DFT results

* Li6CrO5Br (#119): r2SCAN+U cell volume per atom 11 A^3/atom
* VTe2 (R3m): r2SCAN+rVV10 cell volume per atom 26 A^3/atom; vs experiment: VTe2 (C2/m): volume 24.47 Å³/atom (diffraction)
* HfNi4Ag (#216): r2SCAN meta-GGA cell volume per atom 13 A^3/atom
* Sc3Co8Zn (#160): r2SCAN meta-GGA cell volume per atom 13 A^3/atom
* Na2TlCrCl8 (#10): r2SCAN+U+rVV10 cell volume per atom 24 A^3/atom
* MnSiF6·6H2O (#147): r2SCAN+U+rVV10 cell volume per atom 10 A^3/atom
* Ca6Mg7 (#166): r2SCAN meta-GGA cell volume per atom 31 A^3/atom
* RhAgZn6 (#25): r2SCAN meta-GGA cell volume per atom 14 A^3/atom
* YMgRh (P-62m): r2SCAN meta-GGA cell volume per atom 21 A^3/atom
* Nd3FeGaSe7 (#173): r2SCAN meta-GGA cell volume per atom 25 A^3/atom; vs experiment: volume 24.27 Å³/atom (293 K, diffraction)
* FrCl5 (#12): r2SCAN+rVV10 cell volume per atom 31 A^3/atom
* C2H6Br2S (P21/c): r2SCAN+rVV10 cell volume per atom 14 A^3/atom
* TlAg2ICl2 (#11): r2SCAN+rVV10 cell volume per atom 28 A^3/atom
* Ag2MnGeTe4 (#31): r2SCAN+rVV10 cell volume per atom 31 A^3/atom
* K3YAs2O6 (P-3m1): r2SCAN meta-GGA cell volume per atom 17 A^3/atom
* C12H21NO (#4): r2SCAN+rVV10 cell volume per atom 8 A^3/atom
* Mg3GaAs3 (Pnma): r2SCAN meta-GGA cell volume per atom 20 A^3/atom
* C11H21NO4 (P21): r2SCAN+rVV10 cell volume per atom 8 A^3/atom
* Cr2SnV3(PO4)6 (#1): r2SCAN+U cell volume per atom 12 A^3/atom
* Ca2Rh3Sn5 (#36): r2SCAN meta-GGA cell volume per atom 21 A^3/atom
* Hf4TiPd (#123): r2SCAN meta-GGA cell volume per atom 20 A^3/atom
* Tl2Cu(SO4)2·6H2O (P21/c): r2SCAN+U cell volume per atom 11 A^3/atom; vs experiment: volume 11.10 Å³/atom (diffraction)
* K2CaNiF6 (#225): r2SCAN+U cell volume per atom 15 A^3/atom
* La4Pa3ZrN8 (#166): r2SCAN meta-GGA cell volume per atom 16 A^3/atom
* Ba2CuN2 (#139): r2SCAN meta-GGA cell volume per atom 22 A^3/atom
* Cu3AgIn (C2/m): r2SCAN meta-GGA cell volume per atom 15 A^3/atom
* ordered TlIn0.5Ga0.5Br3 (#148): r2SCAN+rVV10 cell volume per atom 33 A^3/atom
* CaCrRuP2 (#119): r2SCAN meta-GGA cell volume per atom 16 A^3/atom
* CsIn4Cl5 (#12): r2SCAN+rVV10 cell volume per atom 33 A^3/atom
* Ag2Cl6F (C2/c): r2SCAN+rVV10 cell volume per atom 25 A^3/atom
* Ag3TaTe4 (#215): r2SCAN+rVV10 cell volume per atom 32 A^3/atom
* TlPuO2(CO3) (#194): r2SCAN+U cell volume per atom 15 A^3/atom